At the r²SCAN+rVV10 level, ordered Mg0.25Hg0.75Se (space group P-4m2, #115) shows a heat of formation of -0.53 eV per atom.
At the HSE06 level, K2RuCl6 (space group I4/mmm) shows a computed bandgap of 1.76 eV.
According to G0W0@r²SCAN, SrMnO3 (space group Pm-3m) (start: r²SCAN) has an E_g (G0W0/r2SCAN) of 2.15 eV, a smallest direct QP gap between same-spin bands from single-shot GW on r2SCAN of 2.24 eV, a spin splitting of the conduction band edge (r2SCAN+G0W0) of 0.00 eV and a valence band edge spin splitting (G0W0 on r2SCAN) of 0.00 eV. In experiments on SrMnO3 (4H hexagonal perovskite, P63/mmc), the band gap is 2.5 eV (film, UV-Vis transmission).
According to r2SCAN, Na4LiAu3O4 (space group Fmm2, #42) has a calculated density of 6.35 g/cm³, an E_compound − E_competing phases of 13 meV/atom and a crystal binding energy relative to isolated atoms of 3.41 eV per atom.
According to r²SCAN+rVV10, BiPoF (space group P-3m1) has a heat of formation of -1.14 eV per atom.
At the HSE06 level, K2Ba2OTe2 (space group I4/mmm, #139) shows a computed bandgap of 2.55 eV.
According to PBE, EuMgSc2O5 (space group Cmcm, #63) has a maximum magnetic moment on an individual atom of 6.52 μB, a magnetization of 0.00 T, a magnitude of the spin polarisation P at the Fermi energy of 0.0 % and an E(lowest non-FM order) − E(FM) of -2 meV per magnetic atom.
At the PBEsol level, La2CdAl3 (space group Pmm2, #25) shows a volume per atom of 24.0 Å3/atom.